SrTiO3 (P4mm) (at 5 GPa) was studied in rigid-ion Morse (force field), where its volume equals 11.7 Å³/atom. Experiment gives SrTiO3 (Pm-3m) at ambient pressure a volume of 11.85 Å³/atom (diffraction).
TlGaSeTe (Fmmm) (-0.8% uniaxial strain along [100]) was studied in PET-OMAD-S (machine-learned potential), where its volume equals 27.5 Å³/atom.
Cd6S3Se2Te (P3m1) (-0.75% biaxial strain in the (0001) plane) was studied in Stillinger-Weber (force field), where its volume equals 26.9 Å³/atom.
Within r²SCAN, F1 Ga1 H2 (#123) is found to have a volume of 11.5 Å³/atom.
Within GFN1-xTB (tight binding), Bi3Te2Se (P3m1) (-0.8% biaxial strain in the (0001) plane) is found to have a volume of 29.4 Å³/atom.
TiMoCu (F-43m) was studied in MACE-MPA-0 (machine-learned potential), where its volume equals 17.6 Å³/atom.
C1 N4 Ti4 V1 (#71) (-1% biaxial strain in the (001) plane) was studied in PET-OMAD-S (machine-learned potential), where its volume equals 9.1 Å³/atom.
Mo1 N2 Zr1 (#187) (+1% biaxial strain in the (10-10) plane) was studied in PBEsol, where its volume equals 10.8 Å³/atom.
Ag1 Hf1 Ti1 (#107) (+1% biaxial strain in the (100) plane) was studied in PBEsol, where its volume equals 18.4 Å³/atom.
Within PBEsol, ordered CuI0.25Cl0.75 (#215) (-2% biaxial strain in the (111) plane) is found to have a volume of 20.2 Å³/atom.
Within MACE-MPA-0 (machine-learned potential), Cu1 Mo9 Ni1 Pt1 (#99) (+1.6% biaxial strain in the (001) plane) is found to have a volume of 15.0 Å³/atom.
Within SevenNet-l3i5 (machine-learned potential), Hf1 O6 Pb1 Sr1 Ti1 (#25) is found to have a volume of 13.6 Å³/atom.